(010)-oriented orthorhombic N2TaY surface (space group Pnma), 4.8 Å film by HSE06 => work function 3.4 eV
WTi2VO8 (space group Cmmm) by HSE06 (remark: not the ground state) => calculated band gap 0.0 eV
monoclinic Cs2MnP2Se6 (space group P21/c), substitutional arsenic impurity at the selenium site (As_Se) (site 2 of 3), 8.33% As by WC => net spin moment of the cell 9 μB, largest spin moment on one atom 4.184 μB
(001)-oriented orthorhombic IrScY surface (space group Pnma), 4.3 Å film by HSE06 (remark: doubtful: it includes the strain energy of another functional's geometry) => surface energy 0.9 J/m²
orthorhombic GeSi2 (space group Amm2), neutral germanium-site vacancy (V_Ge) (next to 1 Ge and 3 Si), 36-atom cell, Ge-rich by PET-OMat-S (machine-learned potential) => formation energy 3.3 eV
cubic FeO6Sr2Ta (space group Fm-3m) by r2SCANh (remark: not the ground state) => calculated widest gap near the Fermi level 2.358 eV, calculated gap between filled and empty levels 2.358 eV, largest spin moment on one atom 4.161 μB [experiment: FeO6Sr2Ta (alloy, Pnma): band gap 2.08 eV (nanostructure, diffuse reflectance)]
(100)-oriented triclinic GaPd8Te2 surface (space group P-1), 8.1 Å film by PBEsol (remark: doubtful: the cells may differ in a second way, such as a distortion that only some of them made, so their differences needn't come from the stated change) => surface energy 1.2 J/m²
monoclinic C2Mo3N2Ti5 (space group C2), neutral molybdenum-site vacancy (V_Mo) (next to 1 C and 2 N), 36-atom cell, from the pure elements by HSE06 (remark: doubtful: it includes the strain energy of another functional's geometry) => formation energy 2.7 eV
tetragonal CdZr (space group P4/nmm), neutral cadmium-on-zirconium antisite (Cd_Zr), 36-atom cell by r2SCAN => density of states within about 0.4 eV of the Fermi level 0.676 states/eV per atom
Mg6ZnAl (space group P3m1), neutral Mg-on-Zn antisite, 72-atom cell by HSE06 => density of states within about 0.4 eV of the Fermi level 0.347 states/eV per atom
TiMo2TaSe8 (space group Pmm2), Bi substituting for Mo (site 2 of 2), 1 in 8 by HSE06 => density of states within about 0.4 eV of the Fermi level 0.280 states/eV per atom
tetragonal Ag2La5Zn (space group I4/mcm), neutral lanthanum-on-silver antisite (La_Ag), 32-atom cell, from the pure elements by LDA (remark: doubtful: it includes the strain energy of another functional's geometry) => formation energy 0.6 eV
(010)-oriented monoclinic BaO5Sr4 surface (space group C2/m), 7.3 Å film by MACE-MPA-0 (machine-learned potential) => surface energy 0.9 J/m²
Pt2SSe3, neutral S-on-Pt antisite (next to 1 S and 5 Se) in a sheet, 24-atom cell by PBEsol => ionization potential 5.3 eV
triclinic NbP4Ta (space group P-1) by MACE-MPA-0 (machine-learned potential) => volume 16 Å³ per atom
monoclinic O5SrTiV (space group C2/c) by TASK => density of states within about 0.4 eV of the Fermi level 0.206 states/eV per atom, spin polarisation near the Fermi level 98.28 %, largest spin moment on one atom 0.950 μB